With revTPSS, we obtain for Al5PAs4 (R3m) a volume of 22.5 Å³ per atom.
Calculations on Mg5Se4Te (No. 119) with DFT (PBEsol) yield an electron effective mass of 0.19 m_e.
Calculations on AlB2-type NbB2 (P6/mmm) with DFT (PBEsol) (remark: without LO-TO splitting) yield a top zone-centre optical mode of 810 cm-1.
Calculations on As2Ge2STe4 (No. 8) (using the Ge2Sb2STe4 cell parameters) with DFT (PBE) (remark: doubtful: the gap is so narrow that the bands may be crossed or inverted) yield a computed Eg of 0.10 eV.
Calculations on CeCu9Mg2 (No. 194) ((11-20) in-plane biaxial strain of -3%, no out-of-plane cell relaxation) with MACE-MPA-0 (machine-learned potential) yield an energy relative to the unstrained structure of 19.27 meV per atom and an average in-plane stress (σxx + σyy)/2 (tensile > 0) of -7.429 GPa.
As measured, BiNaO2 (C2/c) has a volume of 15.60 Å³/atom (diffraction). With PET-MAD-S 1.6 (machine-learned potential), we obtain for BiNaO2 (No. 15) a volume of 15.5 Å³ per atom.
Experiment gives Cl2Mg (R-3m) at ambient pressure a band gap of 9.2 eV. With HSE06@PBE, we obtain for alpha-Cl2Mg (No. 166) (at a pressure of 4 GPa) a computed direct band gap of 7.142 eV.
Calculations on MoO6W (No. 99) (-3.6% [110] uniaxial strain, lateral dimensions fixed) with DFT (PBE) (remark: doubtful: the cells may differ in a second way, such as a distortion that only some of them made, so their differences needn't come from the stated change) yield a ⟨dNN⟩ of 1.801 Å and a longest center-to-vertex distance in the O coordination polyhedron of 1.931 Å.
With DFT (PBEsol), we obtain for AuIn8Sb (No. 21) a mean density of states in a window of roughly ±0.2 eV centred on EF of 0.461 states/eV per atom.
With PET-OMat-S (machine-learned potential), we obtain for GeSi14Sn (No. 111) a Voigt–Reuss–Hill shear modulus of 55.61 GPa, a Young's modulus (Voigt–Reuss–Hill average) of 135.6 GPa, a C11 of 136.0 GPa, a C12 of 52.66 GPa, a C13 of 52.58 GPa and a C33 of 136.9 GPa.
With r2SCAN+rVV10, we obtain for Al2B2BaO7 (No. 155) an electron effective mass of 0.54 m_e.
With DFT (PBEsol), we obtain for Hf3O8V (No. 12) (ε_[010] = +2%, uniaxial) a magnetic moment per atom of 0.08 Bohr magnetons per atom.
With MACE-MPA-0 (machine-learned potential), we obtain for La3N3O4Si2 (No. 71) a ΔEf of -2.32 eV per atom.
Calculations on Ge4Ni2PdPt (No. 6) (-1% isotropic strain within the (001) plane) with SevenNet-l3i5 (machine-learned potential) yield a volume of 15.1 Å³ per atom.
Calculations on InO3Sc (No. 161) (using the ScBiO3 cell parameters) with PW91 yield a computed Eg of 1.94 eV.
Calculations on C2N3TiZr4 (No. 139) with SevenNet-0 (machine-learned potential) yield a ΔEf of -1.38 eV per atom.